First-principles data

[PET-OMat-S (machine-learned potential)] MgHg5S6 in #156: lowest zone-center optical phonon frequency (negative if imaginary) = 19.33 cm⁻¹
[PET-OMAD-S (machine-learned potential)] HfVN2 in P-6m2: lowest zone-center optical phonon frequency (negative if imaginary) = 168.9 cm⁻¹
[rVV10] GeBi2Te4 in #166, at 2 GPa: lowest zone-center optical phonon frequency (negative if imaginary) = 33.50 cm⁻¹
[RPBE] rutile SnO2 in P42/mnm: lowest zone-center optical phonon frequency (negative if imaginary) = 84.49 cm⁻¹
[SevenNet-l3i5 (machine-learned potential)] hafnium titanate in #119: lowest zone-center optical phonon frequency (negative if imaginary) = -125.6 cm⁻¹
[SevenNet-0 (machine-learned potential)] Na2MnV3O8 in #146 (remark: not the ground state): lowest zone-center optical phonon frequency (negative if imaginary) = 87.65 cm⁻¹
[MACE-MPA-0+D3(BJ) (machine-learned potential)] half-Heusler LuNiBi in F-43m, -1% biaxial strain in the (001) plane: lowest zone-center optical phonon frequency (negative if imaginary) = 132.5 cm⁻¹
[PET-OMat-S (machine-learned potential)] RuWO5 in #38: lowest zone-center optical phonon frequency (negative if imaginary) = 99.36 cm⁻¹
[PET-MAD-S 1.6 (machine-learned potential)] Al4As3Sb in #25: lowest zone-center optical phonon frequency (negative if imaginary) = 70.46 cm⁻¹
[PET-MAD-S 1.6 (machine-learned potential)] In2GaAl3P6 in #8: lowest zone-center optical phonon frequency (negative if imaginary) = 60.73 cm⁻¹
[PW91] rhombohedral potassium niobate in #160, at 2 GPa: lowest zone-center optical phonon frequency (negative if imaginary) = 185.8 cm⁻¹
[EAM (force field)] FePtNi6 in Pmm2: lowest zone-center optical phonon frequency (negative if imaginary) = 95.62 cm⁻¹
[MACE-MPA-0 (machine-learned potential)] NbTi3O8 in #25: lowest zone-center optical phonon frequency (negative if imaginary) = 28.06 cm⁻¹
[PET-OMAD-S (machine-learned potential)] Li2VNbO6 in #148, on the lattice of Li2TaNbO6 (remark: doubtful: a control may not isolate what it is meant to, or may not be quite as described): lowest zone-center optical phonon frequency (negative if imaginary) = -319.8 cm⁻¹
[MACE-MPA-0 (machine-learned potential)] CoNi2TeO6 in #146: lowest zone-center optical phonon frequency (negative if imaginary) = 119.9 cm⁻¹
[PBE] CoNiB2 in P4/mmm: lowest zone-center optical phonon frequency (negative if imaginary) = -87.30 cm⁻¹
[r2SCAN+rVV10] H2NiO2 in P-3m1, +1.5% biaxial strain in the (0001) plane, other dimensions held: lowest zone-center optical phonon frequency (negative if imaginary) = 320.1 cm⁻¹
[PBEsol] beta-silicon nitride, +0.8% biaxial strain in the (0001) plane: lowest zone-center optical phonon frequency (negative if imaginary) = 179.3 cm⁻¹, orientationally averaged electronic relative permittivity ε_r,∞ = 4.326 [experiment: unstrained Si3N4 (P63/m): electronic permittivity 4]
[PBEsol] AlB2-type ScZn2, at 3 GPa: lowest zone-center optical phonon frequency (negative if imaginary) = 118.0 cm⁻¹
[SevenNet-0 (machine-learned potential)] Mg2TlGaI8 in #65 (remark: doubtful: it relaxed to a cell whose proportions differ from the given one's by over 8%): lowest zone-center optical phonon frequency (negative if imaginary) = -76.69 cm⁻¹
[LDA] Mn2FeSb in F-43m: lowest zone-center optical phonon frequency (negative if imaginary) = 203.3 cm⁻¹
[optB88-vdW] HfZr3Se8 in #164, +1.6% biaxial strain in the (0001) plane: lowest zone-center optical phonon frequency (negative if imaginary) = 53.89 cm⁻¹
[PBE+D3(BJ)] Ga2SbAs in #156: lowest zone-center optical phonon frequency (negative if imaginary) = 39.37 cm⁻¹
[MACE-MPA-0 (machine-learned potential)] Ca2SbTaO6 in #87: lowest zone-center optical phonon frequency (negative if imaginary) = -183.1 cm⁻¹
[MACE-MPA-0 (machine-learned potential)] O3-type NaCrS2 in R-3m, -2% biaxial strain in the (0001) plane: lowest zone-center optical phonon frequency (negative if imaginary) = 140.4 cm⁻¹
[PET-OMat-S (machine-learned potential)] Si3As4 in P31c: lowest zone-center optical phonon frequency (negative if imaginary) = 53.62 cm⁻¹
[PET-OMat-S+D3(BJ) (machine-learned potential)] half-Heusler HfNiSi, at 4 GPa: lowest zone-center optical phonon frequency (negative if imaginary) = 261.6 cm⁻¹
[PET-OMat-S (machine-learned potential)] Ir2Pd in #139, -0.8% biaxial strain in the (001) plane: lowest zone-center optical phonon frequency (negative if imaginary) = 117.2 cm⁻¹
[SevenNet-l3i5 (machine-learned potential)] ZrCrN2 in #164 (remark: not the ground state): lowest zone-center optical phonon frequency (negative if imaginary) = 134.7 cm⁻¹
[MACE-MPA-0 (machine-learned potential)] Pt2PdNiSi4 in Pm: lowest zone-center optical phonon frequency (negative if imaginary) = 56.31 cm⁻¹
[PBE] PbTiO3 in R3m: lowest zone-center optical phonon frequency (negative if imaginary) = 64.50 cm⁻¹
[PBEsol] CuNiAl in Pmmm: lowest zone-center optical phonon frequency (negative if imaginary) = 93.65 cm⁻¹